DFT results

| Crystal | Symmetry | Case | Functional | Remark | Top optical phonon [cm-1] | observed |
|---|---|---|---|---|---|---|
| ordered In0.5Ga0.5P0.5As0.5 | P3m1, #156 | uniaxially strained by -3% along [0001], zero transverse strain | PET-OMat-S (machine-learned potential) | without LO-TO splitting | 343 | - |
| CsCl-type iron rhodium | - | - | PBE | without LO-TO splitting | 184 | - |
| ordered In0.5Al0.5P0.5As0.5 | P3m1, #156 | under biaxial strain of -0.8% in the (0001) plane | PBE | without LO-TO splitting | 372 | - |
| Mn2PdZn | P4/mmm, #123 | - | PET-OMat-S (machine-learned potential) | not the ground state; without LO-TO splitting | 225 | - |
| cubic gallium(III) antimonide | - | uniaxial strain ε = +0.8% along [001] | PBE | without LO-TO splitting | 216 | GaSb (F-43m): highest zone-centre phonon = 226 cm⁻¹ (by Raman scattering, on a bulk sample) |
| vanadium(IV) carbide | Fm-3m, #225 | cell parameters taken from TaC | optB86b-vdW | without LO-TO splitting | 298 | - |
| RbLuSe2 | R-3m, #166 | +4.5% shear deformation between [11-20] and [1-100] | PBE | without LO-TO splitting | 169 | - |
| rock-salt caesium fluoride | - | +3% (001) biaxial strain, out-of-plane dimension fixed | PBEsol+D3 | without LO-TO splitting | 123 | CsF (Fm-3m): highest zone-centre phonon = 127 cm⁻¹ (film, far-infrared transmission) |
| Al3PAs2 | Imm2 | - | RPBE | without LO-TO splitting | 409 | - |
| Ge3Si | P3m1 | -1.5% uniaxial strain along [0001] | PET-MAD-S 1.6 (machine-learned potential) | without LO-TO splitting | 400 | - |
| HfOs | Pm-3m, #221 | under biaxial strain of -1% in the (111) plane | MACE-MPA-0 (machine-learned potential) | without LO-TO splitting | 147 | - |
| rutile tin(IV) oxide | - | under biaxial strain of -1% in the (001) plane | rigid-ion Morse (force field) | without LO-TO splitting | 881 | unstrained SnO2 (rutile, P42/mnm): highest zone-centre phonon = 782 cm⁻¹ (single crystal, B2g) |
| SbTaS4 | Cm, #8 | - | LDA | without LO-TO splitting | 376 | - |
| cubic perovskite lead metastannate | - | - | PBE | without LO-TO splitting | 636 | - |
| ordered PbGe0.5Sn0.5 | R3m, #160 | - | PBE | without LO-TO splitting | 191 | - |
| Eu2AgCuSb2 | P-6m2, #187 | - | MACE-MPA-0 (machine-learned potential) | without LO-TO splitting | 175 | - |